Simulation summary

At the DFT (r2SCAN) level, bismuth oxide (space group Pnma) shows a volume per atom of 15.3 Å3/atom. When Bi2O3 (P-421c) is measured, the volume is 16.91 Å³/atom (diffraction). According to r2SCAN+U, the (1 0 0) surface of Mn$_3$PdF$_8$ (space group Cmmm) has an electron work function of 6.07 eV. At the r2SCAN+U level, Cu3NiO5 (space group P-1) shows a largest atom-resolved magnetic moment of 1.57 μB, a magnetization of 0.00 T and a lowest energy among non-FM spin configurations, referenced to FM of -51 meV per magnetic atom. At the DFT (r2SCAN) level, Y$_2$MoN$_3$ (space group C2/m) shows a formation energy per atom of -1.40 eV/atom. At the r2SCAN+U level, Y$_2$Ni$_2$O$_5$ (space group I4/mmm) shows a largest atom-resolved magnetic moment of 1.65 μB, a magnetization of 0.00 T and a lowest energy among non-FM spin configurations, referenced to FM of -53 meV per magnetic atom. At the DFT (r2SCAN) level, Fe$_3$N$_2$S (space group Cmc2$_1$) shows a net magnetization of 0.00 μB/atom. At the DFT (r2SCAN) level, Sr$_2$Al$_2$O$_5$ (space group C2/c) shows a formation energy per atom of -3.22 eV/atom. At the DFT (r2SCAN) level, Mn$_2$Pd$_2$Al (space group I4/mmm) shows a net magnetization of 0.00 μB/atom. According to DFT (r2SCAN), HfNbSi$_2$ (space group P2$_1$/m) has a calculated density of 8.44 g/cm^3, a decomposition energy ΔE$_d$ (compound minus competing phases) of 81 meV/atom, a cohesive energy per atom of 6.25 eV/atom and a N(E$_F$) of 0.40 per eV per atom. At the r2SCAN+rVV10 level, La2S3 (space group R-3c) shows a calculated density of 4.23 g/cm^3 and a cohesive energy per atom of 5.97 eV/atom. In experiments on La2S3 (cubic, I-43d), the density is 4.9 g/cm³ (298 K). In experiments on La2S3 (phase not stated), the cohesive energy is 6.04 eV per atom (heats of formation). At the r2SCAN+U level, ZnCoFe$_2$V$_2$O$_{10}$ (space group Pmn2$_1$) shows a calculated density of 4.04 g/cm^3 and a decomposition energy ΔE$_d$ (compound minus competing phases) of 31 meV/atom. At the spin-polarised G0W0 from r2SCAN+U level, Mn$_4$VO$_5$ (space group I4/m) (start: r²SCAN+U) shows an energy of the lowest unoccupied d state above the CBM (G0W0 from r2SCAN+U) of 1.86 eV.